DFT results

TiTaSi4 [P21/m] (-1% biaxial strain in the (001) plane) was studied in DFT (LDA), where its lattice constant a equals 6.922 Å, its lattice constant b equals 3.521 Å, its lattice constant c equals 7.071 Å, its density equals 6.788 g/cm³, its mean distance to the nearest neighbour equals 2.478 Å and its shortest distance from Ta to its first shell of neighbours equals 2.592 Å.
Within DFT-PBEsol, MgHfO3 (magnesium hafnate) [I4/mcm] is found to have a lattice constant a of 5.531 Å, a lattice constant c of 7.955 Å, a density of 6.845 g/cm³ and a mean distance to the nearest neighbour of 2.097 Å.
Within r²SCAN+D3(BJ), WMoTe4 [P2_1/m] (under uniaxial strain of -2.4% in the [010] direction) is found to have a lattice constant a of 6.332 Å, a lattice constant b of 3.415 Å, a lattice constant c of 14.34 Å, a density of 8.486 g/cm³, a mean distance to the nearest neighbour of 2.731 Å and a shortest distance from Mo to its first shell of neighbours of 2.687 Å.
PdPt3Ge2Si2 [Pm] (+1.2% biaxial strain in the (001) plane) was studied in DFT-PBE, where its lattice constant a equals 5.867 Å, its lattice constant b equals 3.672 Å, its lattice constant c equals 6.040 Å, its density equals 11.40 g/cm³, its mean distance to the nearest neighbour equals 2.484 Å and its shortest distance from Si to its first shell of neighbours equals 2.436 Å.
rutile (titanium dioxide) (-0.75% isotropic strain within the (001) plane) was studied in DFT-PBEsol, where its lattice constant a equals 4.557 Å, its lattice constant c equals 2.954 Å, its density equals 4.324 g/cm³, its mean distance to the nearest neighbour equals 1.943 Å, its shortest distance from Ti to its first shell of neighbours equals 1.943 Å and its longest distance from Ti to its first shell of neighbours equals 1.960 Å. In experiments on unstrained TiO2 (rutile, P42/mnm), a = 4.594, c = 2.958 Å (298 K) and the density is 4.26 g/cm³ (specific gravity).
I-gold(I) bromide (+1.5% isotropic strain within the (001) plane) was studied in PBE+D3(BJ), where its lattice constant a equals 7.126 Å, its density equals 8.011 g/cm³ and its strain normal to the (001) plane equals -1.074 %. Measurements on unstrained AuBr (I41/amd) find a = 6.94, c = 9.252 Å (diffraction). Measurements on unstrained AuBr (phase not stated) find a density of 7.9 g/cm³.
Ta2Mo2CN3 [P4/mmm] (under 8 GPa) was studied in DFT-PBE, where its lattice constant a equals 4.374 Å, its lattice constant c equals 4.336 Å, its density equals 12.17 g/cm³, its mean distance to the nearest neighbour equals 2.168 Å and its mean distance from the Mo site to its 6 nearest neighbours equals 2.181 Å.
Within PBE+D3(BJ), W3MoSe8 [Imm2] (-0.75% isotropic strain within the (010) plane) is found to have a lattice constant a of 3.256 Å, a lattice constant b of 25.62 Å, a lattice constant c of 5.640 Å, a density of 9.032 g/cm³, a mean distance to the nearest neighbour of 2.529 Å and a shortest distance from Se to its first shell of neighbours of 2.525 Å.
Within DFT-PBE, HfSi2O6 [C2] (-0.8% isotropic strain within the (001) plane) is found to have a lattice constant a of 9.822 Å, a lattice constant b of 4.971 Å, a lattice constant c of 5.898 Å, a density of 3.815 g/cm³, a mean distance to the nearest neighbour of 1.665 Å and a shortest distance from Si to its first shell of neighbours of 1.626 Å.
FeTe (iron telluride) [Cmcm] was studied in DFT-PBEsol, where its lattice constant a equals 3.824 Å, its lattice constant b equals 6.651 Å, its lattice constant c equals 5.258 Å, its density equals 9.111 g/cm³ and its mean distance to the nearest neighbour equals 2.573 Å. When FeTe (P4/nmm) is measured, the density is 6.8 g/cm³.
Within DFT-PBEsol, Ba2HfZrO6 [P4/mmm] (-0.5% uniaxial strain along [110]) is found to have a lattice constant a of 4.157 Å, a lattice constant c of 8.337 Å, a density of 7.380 g/cm³, a mean distance to the nearest neighbour of 2.246 Å, a shortest distance from Ba to its first shell of neighbours of 2.930 Å and a longest distance from Ba to its first shell of neighbours of 2.950 Å.
Mg6CdZnSe8 [Cmmm] (-1% isotropic strain within the (100) plane) was studied in DFT (LDA), where its lattice constant a equals 7.691 Å, its lattice constant b equals 21.45 Å, its lattice constant c equals 3.771 Å, its density equals 5.099 g/cm³, its mean distance to the nearest neighbour equals 2.665 Å and its shortest distance from Zn to its first shell of neighbours equals 2.602 Å.
Within DFT-PBE, ZrPd4AuZn2 [R-3m] (under 2.5 GPa) is found to have a lattice constant a of 4.482 Å, a lattice constant c of 21.97 Å, a density of 11.01 g/cm³, a mean distance to the nearest neighbour of 2.704 Å, a shortest distance from Zr to its first shell of neighbours of 2.660 Å and a longest distance from Zr to its first shell of neighbours of 2.741 Å.
Within DFT (r2SCAN), MgLa2O4 [I4/mmm] (+1.6% isotropic strain within the (001) plane) is found to have a lattice constant a of 3.950 Å, a lattice constant c of 12.38 Å, a density of 6.294 g/cm³, a mean distance to the nearest neighbour of 2.131 Å, a shortest distance from O to its first shell of neighbours of 1.975 Å and a longest distance from O to its first shell of neighbours of 2.298 Å.
Within DFT-PBEsol, CuPt-ordered In2AsSb [R3m] is found to have a lattice constant a of 4.459 Å, a lattice constant c of 21.88 Å, a density of 5.636 g/cm³ and a mean distance to the nearest neighbour of 2.686 Å.
Within DFT-PBE, Cd3Zn3C2Te2 [Cmm2] (+2.4% biaxial strain in the (001) plane) is found to have a lattice constant a of 7.408 Å, a lattice constant b of 8.526 Å, a lattice constant c of 6.756 Å, a density of 6.325 g/cm³, a mean distance to the nearest neighbour of 2.340 Å and a shortest distance from Te to its first shell of neighbours of 2.843 Å.
YScTa2O8 [P2] (-1.6% biaxial strain in the (001) plane) was studied in DFT-PBEsol, where its lattice constant a equals 4.882 Å, its lattice constant b equals 5.561 Å, its lattice constant c equals 5.235 Å, its density equals 7.307 g/cm³, its mean distance to the nearest neighbour equals 1.959 Å and its shortest distance from Ta to its first shell of neighbours equals 1.880 Å.
Within PBE+D3(BJ), ZnSe [P4/nmm] (-3% biaxial strain in the (001) plane) is found to have a lattice constant a of 3.950 Å, a lattice constant c of 5.436 Å, a density of 5.652 g/cm³, a mean distance to the nearest neighbour of 2.504 Å, a shortest distance from Zn to its first shell of neighbours of 2.504 Å and a longest distance from Zn to its first shell of neighbours of 2.504 Å. In experiments on unstrained ZnSe (F-43m), the density is 5.27 g/cm³ (Irtran 4).
2H-gallium phosphide was studied in DFT-PBEsol, where its lattice constant a equals 3.831 Å, its lattice constant c equals 6.315 Å, its density equals 4.167 g/cm³, its mean distance to the nearest neighbour equals 2.351 Å, its shortest distance from Ga to its first shell of neighbours equals 2.351 Å and its longest distance from Ga to its first shell of neighbours equals 2.361 Å. When GaP (F-43m) is measured, the density is 4.14 g/cm³. When GaP (P63mc) is measured, a = 3.842, c = 6.335 Å (nanostructure, synchrotron X-ray diffraction).
Within PBE+D3(BJ), SnZnTe2 [P-6m2] is found to have a lattice constant a of 4.268 Å, a lattice constant c of 17.49 Å, a density of 5.288 g/cm³ and a mean distance to the nearest neighbour of 2.763 Å.
Within DFT-PBEsol, BaSrRu2O6 [Imm2] (-1.5% uniaxial strain along [010]) is found to have a lattice constant a of 5.587 Å, a lattice constant b of 7.757 Å, a lattice constant c of 5.637 Å, a density of 7.112 g/cm³, a mean distance to the nearest neighbour of 2.091 Å and a shortest distance from O to its first shell of neighbours of 1.952 Å.
TaNb3AsP3 [Pmm2] (+1.5% uniaxial strain along [100]) was studied in DFT-PBEsol, where its lattice constant a equals 3.384 Å, its lattice constant b equals 3.341 Å, its lattice constant c equals 11.33 Å, its density equals 8.136 g/cm³, its mean distance to the nearest neighbour equals 2.531 Å and its shortest distance from Ta to its first shell of neighbours equals 2.518 Å.
Within PBE+U, GdNbV4 [P-3m1] is found to have a lattice constant a of 5.163 Å and a lattice constant c of 8.812 Å.
Within DFT-PBE, YSc2N3 [P-3m1] (+2% uniaxial strain along [0001]) is found to have a lattice constant a of 3.279 Å, a lattice constant c of 8.213 Å, a density of 4.796 g/cm³, a mean distance to the nearest neighbour of 2.321 Å, a shortest distance from Y to its first shell of neighbours of 2.400 Å and a longest distance from Y to its first shell of neighbours of 2.400 Å.